| formula | space group | case | method | cell volume per atom [Å³/atom] | measured |
|---|---|---|---|---|---|
| TiCr5 | C2/m, no. 12 | -2.4% biaxial strain in the (010) plane | PBEsol | 12 | - |
| Bi2OTe2 | C2/m, no. 12 | - | rVV10 | 30 | - |
| InAlGa2PSb3 | Cm, no. 8 | - | PBEsol | 28 | - |
| YbNi2Si2 | I4/mmm | - | N12 | 14 | - |
| Sn2SiGe5 | Cm | +1% biaxial strain in the (001) plane | HSE06 | 26 | - |
| RuGa2 | Fddd, no. 70 | +2% biaxial strain in the (100) plane | r2SCAN-L | 15 | - |
| SnHg2ZnS4 | I-42m, no. 121 | - | r2SCAN+rVV10+SOC | 25 | - |
| CuGaSn | F-43m, no. 216 | - | PET-OMAD-S (machine-learned potential) | 19 | - |
| Ti2VBi | P4/mmm, no. 123 | - | PET-OMat-S (machine-learned potential) | 18 | - |
| Hg3Zn3S4Se2 | P3m1, no. 156 | - | WC | 23 | - |
| PtGaAl2 | Cmcm, no. 63 | - | r2SCAN+rVV10 | 16 | - |
| LaIr | P63/mmc, no. 194 | - | PBEsol+U | 24 | - |
| Rb2Ag2SeTe | P-6m2 | -3% biaxial strain in the (10-10) plane | r2SCAN | 31 | - |
| SbAsO4 | I41/a, no. 88 | - | PBEsol | 12 | SbAsO4 (P21/m): volume = 14.65 Å³/atom (diffraction) |
| AlBNP | P3m1, no. 156 | - | PET-MAD-S 1.6 (machine-learned potential) | 11 | - |
| rock-salt cadmium selenide | - | at 0.5 GPa | PBEsol | 22 | CdSe (P63mc) at ambient pressure: volume = 28.05 Å³/atom (diffraction) |